Simulation summary

When SrAg2Te2 [I4/mmm] is calculated with MACE-MPA-0 (machine-learned potential), the volume per atom is 28.7 A^3/atom. We ran PBEsol on MoRh2Pt [Pmm2] and found that its volume per atom is 14.2 A^3/atom. When CuSnSb2 [I-42d] is calculated with BEEF-vdW, the volume per atom is 31.4 A^3/atom. When WRu3CoSi5 [P4mm] (-2.4% (001) biaxial strain) is calculated with PBEsol, the volume per atom is 11.9 A^3/atom. We ran HSE06+D3(BJ) on C10H4N2S2 [P2_1/c] and found that its volume per atom is 12.3 A^3/atom. As measured, C10H4N2S2 (P21/c) has a volume of 12.86 Å³/atom (293 K, diffraction). When Ti2NiZn5 [I4/mmm] is calculated with PET-OMat-S (machine-learned potential), the volume per atom is 14.3 A^3/atom. When CoAg2Ni6Cu6 [Fmm2] (at 2 GPa) is calculated with PET-OMat-S (machine-learned potential), the volume per atom is 12.0 A^3/atom. We ran PET-MAD-S 1.6 (machine-learned potential) on Sc2Ti2O7 [Fd-3m] (at 4 GPa) and found that its volume per atom is 10.5 A^3/atom. When ScTiPd6 [P4/mmm] (-2% biaxial strain in the (001) plane) is calculated with PBEsol, the volume per atom is 14.6 A^3/atom. When TiNi3 [Fm-3m] is calculated with PBEsol, the volume per atom is 11.5 A^3/atom. Measurements on TiNi3 (P63/mmc) find a volume of 11.67 Å³/atom (diffraction). When Mg4RuCu3 [P4/mmm] is calculated with r2SCAN, the volume per atom is 15.1 A^3/atom. When Y2Ga3 [Cmcm] is calculated with r2SCAN+SOC, the volume per atom is 22.1 A^3/atom. When Cu4Ag2Al9 [C2/m] (+1.5% uniaxial strain along [010]) is calculated with PBEsol, the volume per atom is 14.8 A^3/atom. When Cs2BaCd2Se4 [C2/m] is calculated with SevenNet-0 (machine-learned potential), the volume per atom is 37.0 A^3/atom. When Ba4Ni [Fdd2] (-1% biaxial strain in the (001) plane) is calculated with GAM, the volume per atom is 54.0 A^3/atom. When Hf3N4 [C2/m] is calculated with PBEsol, the volume per atom is 13.0 A^3/atom. In experiments on Hf3N4 (I-43d), the volume is 10.75 Å³/atom (diffraction). When ordered Hf0.75Ti0.25O2 [Pm-3m] is calculated with r2SCAN+D3(BJ), the volume per atom is 10.2 A^3/atom. We ran PBEsol on Mn3Fe2Co2 [Fmmm] (ε_[001] = +1.6%, uniaxial) and found that its volume per atom is 10.8 A^3/atom. We ran vdW-DF-C09 on Mn2Rh3Bi [P-3m1] and found that its volume per atom is 15.4 A^3/atom. We ran HSE06 on ReRu2Sb [I4/mmm] and found that its volume per atom is 15.2 A^3/atom. We ran PET-MAD-S 1.6 (machine-learned potential) on In6N3PAs2 [P3m1] (P3m1 order with 17% unlike pairs) and found that its volume per atom is 21.0 A^3/atom. When Hg3STe2 [C2] (C2-ordered, unlike-pair fraction 38%) is calculated with MACE-MPA-0 (machine-learned potential), the volume per atom is 32.3 A^3/atom. We ran LDA on Cd2HgZnTe4 [Pm] and found that its volume per atom is 32.0 A^3/atom. We ran MACE-MPA-0+D3(BJ) (machine-learned potential) on MgZrSe2 [P63/mmc] and found that its volume per atom is 19.8 A^3/atom. When Sn4GeTe5 [I4] is calculated with PET-OMAD-S (machine-learned potential), the volume per atom is 30.0 A^3/atom. When ordered In0.5Ga0.5Sb [P4/mmm] is calculated with r2SCAN, the volume per atom is 26.1 A^3/atom. We ran r2SCAN on LiBi2NbO6 [P2_1/c] and found that its volume per atom is 12.8 A^3/atom. When LaMnRuP2 [F222] is calculated with r2SCAN, the volume per atom is 16.9 A^3/atom. When CdHg3STe3 [Amm2] (-1% (001) biaxial strain) is calculated with optPBE-vdW, the volume per atom is 34.3 A^3/atom. We ran SCAN+rVV10 on SbPSe [P4/nmm] and found that its volume per atom is 22.7 A^3/atom. When Ta2VO6 [P42/mnm] (+2% biaxial strain in the (100) plane) is calculated with mBEEF (remark: not the ground state), the volume per atom is 11.7 A^3/atom. When unstrained Ta2VO6 (P42/mnm) is measured, the volume is 11.05 Å³/atom (diffraction). We ran PBEsol on Ba2Ti13O22 [Cmce] and found that its volume per atom is 10.8 A^3/atom. Measurements on it find a volume of 11.20 Å³/atom (diffraction).